Calculated properties

Crystal; Symmetry; System; Theory; Remark; Result; expt.
WNbTe4; -; sheet; r2SCAN+rVV10; -; E_vac − EF 5.09 eV; -
Fe3Co2Pt; P-3m1; -; DFT (PBE); doubtful: it includes the strain energy of another functional's geometry; ΔEf -0.05 eV atom⁻¹; -
SiGe3O8; C2; -; PET-OMAD-S (machine-learned potential); -; atomic volume 14.7 Å3/atom; -
Si8CGe7; C2, No. 5; -; DFT-LDA; doubtful: it includes the strain energy of another functional's geometry; ΔEf 0.09 eV atom⁻¹; -
Sb2O5; P2_1/c, No. 14; biaxial ε∥ = +1.6%, (100) plane; DFT (PBEsol); -; "ΔE vs. the undeformed cell 5.119 meV/atom; average in-plane stress (tensile positive) 4.392 GPa"; -
Cr2SbTe2; P6_3/mmc, No. 194; -; HSE06 hybrid DFT; -; computed band gap 0.00 eV; -
Ni5CoFeMn; Pmm2, No. 25; biaxial ε∥ = +3.6%, (001) plane; DFT (PBE); -; magnetization M 1.32 Bohr magnetons per atom; -
InScYN3; P3m1, No. 156; +4.5% [11-20]/[1-100] shear strain; r2SCAN meta-GGA; -; electron band mass 0.47 mₑ; -
Ga2In6Se5S3; Pm, No. 6; biaxial ε∥ = -0.8%, (001) plane; DFT-LDA; -; computed band gap 0.63 eV; -
BN; -; sheet; DFT (PBE); -; computed band gap 4.66 eV; -
WNi; R-3m; -; SevenNet-l3i5 (machine-learned potential); doubtful: the cell is unstable against strain in DFT; compression modulus 272 GPa; -
alpha-NaH2N; Fddd, No. 70; under uniaxial strain of +1.5% in the [001] direction; DFT (PBEsol); -; atomic volume 11.2 Å3/atom; unstrained NaH2N (Fddd): volume 11.79 Å³/atom (diffraction)